First-principles data

H6AsNO4 (I-42d), C_N defect, 1 in every 4 substituted by EV93 (remark: doubtful: the cell's symmetry or starting geometry may have kept it from a lower structure) -> maximum spin magnetic moment on a single atom 0.204 Bohr magnetons
WRhPt (I4mm), (110) surface, 11.7 Å film by DFT-r2SCAN -> surface energy per unit area 2.83 J/m²
MnCuGa (P63/mmc), Fe substituting for Cu, 1 in 12 by BEEF-vdW -> DOS within ~0.4 eV of EF 0.584 states/eV per atom, spin polarization ratio near the Fermi energy -31.76 %, maximum spin magnetic moment on a single atom 2.981 Bohr magnetons
SrMg6Al2 (P4/mmm), neutral V_Mg defect (site 2 of 3), cell size N_atoms = 72 by HISS -> DOS within ~0.4 eV of EF 0.385 states/eV per atom
Au8Ag (I4/mmm), (110) surface, 6.1 Å film by DFT (LDA) (remark: doubtful: it includes the strain energy of another functional's geometry) -> surface energy per unit area 1.65 J/m²
Pd5Cu2Sb (Fmmm) by DFT-r2SCAN -> DOS within ~0.4 eV of EF 0.479 states/eV per atom
LiAgSO4 (I-4) by DFT-HSE06 -> calculated lowest direct band-gap energy E_dir 5.316 eV
Ru5Rh4Pt (Pm), neutral V_Ru defect (site 3 of 5), 40-atom cell, chemical potentials of the pure elements by DFT-HSE06 (remark: doubtful: it includes the strain energy of another functional's geometry) -> formation enthalpy 2.17 eV
Sc4Au3Cu (P4/mmm) by DFT-PBEsol -> unit-cell parameter a 3.321 Å, cell length c 13.31 Å, density 9.437 g/cm^3, average nearest-neighbor distance 2.866 Å, average distance between Au and its 8 nearest neighbours 2.898 Å
HfZrCS (P-3m1), Te_S defect, 1 in every 8 substituted by r2SCAN+SOC -> DOS within ~0.4 eV of EF 0.212 states/eV per atom
RuCoPbO6 (P312), (11-20) surface, 10.1 Å film by DFT-PBEsol -> vacuum work function 5.93 eV
Cd5HgO6 (C2/m), Zn_Cd defect (site 2 of 3), 1 in every 15 substituted by r2SCAN+SOC (remark: doubtful: the average over energy may be far from the value at the Fermi level itself, and can even change the other way) -> DOS within ~0.4 eV of EF 0.241 states/eV per atom
WMoS2Te2, neutral W vacancy in a sheet, 36-atom cell by HSE12s (remark: doubtful) -> EA 4.29 eV
CaRhZn (Pnma), (010) surface, 4.4 Å film by DFT-HSE06 -> DOS within ~0.2 eV of EF 0.322 states/eV per atom
Ni3Sn2(10-11) slab (R-3m), d_slab = 13.2 Å by DFT-PBEsol -> DOS within ~0.2 eV of EF 0.695 states/eV per atom
WV3Se8 (Cm) by DFT (LDA) -> DOS within ~0.4 eV of EF 0.645 states/eV per atom, maximum spin magnetic moment on a single atom 0.001 Bohr magnetons, spin polarization ratio near the Fermi energy -1.31 %
NaN3 (R-3m), (11-20) surface, 10.9 Å film by r2SCAN+rVV10 -> surface energy per unit area 0.33 J/m²
HfIrCuAl(110) slab (F-43m), d_slab = 4.4 Å by PET-OMAD-S (machine-learned potential) -> surface energy per unit area 1.65 J/m²
CrPt3 (P6_3/mmc) by LDA (VWN) -> magnetic moment 0.60 Bohr magnetons per atom [lab value: CrPt3 (Pm-3m): net moment 0.63 μB/atom (from the magnetisation, on an annealed alloy)]
Ba2YB2O6Cl (P2_1/m) by RS-DDH -> calculated maximum bandgap in the neighbourhood of the Fermi energy 7.127 eV, calculated energy of the lowest unoccupied state relative to the highest occupied state 7.127 eV
Y2RuAgC (P4/mmm), Ta_Y defect, 1 in every 12 substituted by BLYP (remark: doubtful: it includes the strain energy of another functional's geometry) -> ΔE_sub 2.06 eV
Zr4TaNb4V3N4 (I4mm) by DFT-PBEsol -> formation energy -0.95 eV per atom
VNi(110) slab (P4/mmm), d_slab = 5.3 Å by DFT-PBEsol -> surface energy per unit area 2.91 J/m²
HfZrGe2As2 (P4mm), Si_As defect (5-fold site), 1 in every 8 substituted by BLYP -> DOS within ~0.4 eV of EF 0.353 states/eV per atom
ScFeGa3 (Pm-3m), Si_Ga defect (10-fold site), 1 in every 18 substituted by SevenNet-l3i5 (machine-learned potential) -> ΔE_sub -0.33 eV
In2Si2TeS5, nanosheet by DFT-HSE06 -> directional harmonic mean hole mass ⟨1/mh*⟩⁻¹ 0.557 m₀
USb2 (P4/nmm) by r2SCAN+SOC -> DOS within ~0.4 eV of EF 1.205 states/eV per atom, maximum spin magnetic moment on a single atom 1.942 Bohr magnetons, maximum on-site orbital magnetic moment (absolute value) 2.070 Bohr magnetons [lab value: ordered moment 1.88 μB (for U)]
HfZrTaS6 (Cm), sheet, 2 layers by r2SCAN+D3(BJ) (remark: doubtful) -> vacuum work function 5.29 eV
Ca3GaO (Pm-3m), Pb_Ga defect, 1 in every 7 substituted by PET-OMAD-S (machine-learned potential) -> ΔE_sub -0.98 eV
Sr2AgO2Br(11-20) slab (R-3m), d_slab = 4.0 Å by r2SCAN+D3(BJ) -> calculated Eg 2.66 eV
Ti5Co3 (P63/mcm), neutral Ti interstitial, 32-atom cell by DFT-PBEsol -> DOS within ~0.4 eV of EF 0.989 states/eV per atom
wurtzite-stannite Li2CdGeS4, neutral Li_Ge defect, 32-atom cell, chemical potentials of the pure elements by MACE-MPA-0 (machine-learned potential) -> formation enthalpy 2.36 eV